[PBE] Fe2Co4InSb (R-3m): bulk modulus K = 156 GPa
[PET-OMat-S (machine-learned potential)] Y2InN3 (P-3m1, no. 164): bulk modulus K = 151 GPa
[PET-OMAD-S (machine-learned potential)] In3As2Sb (Cm, no. 8): bulk modulus K = 48 GPa
[PBEsol] ordered GeSe0.5Te0.5 (P4/mmm, no. 123): bulk modulus K = 51 GPa; vs experimental value: GeSe0.5Te0.5 (alloy, R3m): bulk modulus 43 GPa (synchrotron powder XRD in a diamond anvil cell)
[SevenNet-0+D3(BJ) (machine-learned potential)] zinc blende cadmium oxide: bulk modulus K = 96 GPa; vs experimental value: CdO (Fm-3m): bulk modulus 140 GPa
[PBE+D3(BJ)] wurtzite InAs (P63mc): bulk modulus K = 53 GPa; vs experimental value: InAs (F-43m): bulk modulus 57.9 GPa (from measured elastic constants)
[PET-OMAD-S+D3(BJ) (machine-learned potential)] Zn2PCl (P3m1, no. 156): bulk modulus K = 46 GPa
[PET-MAD-S 1.6 (machine-learned potential)] Zr2TiPdSi4 (Pm, no. 6): bulk modulus K = 105 GPa
[EAM (force field)] Fe6CoNi (P4/mmm, no. 123): bulk modulus K = 169 GPa
[PBE] PbSb (Fm-3m), on the lattice of PbBi: bulk modulus K = 29 GPa
[MACE-MPA-0 (machine-learned potential)] Sr2TiIrO6 (P4/mmm, no. 123): bulk modulus K = 171 GPa
[PET-OMat-S (machine-learned potential)] Cs2MgAsI (Ima2, no. 46): bulk modulus K = 6 GPa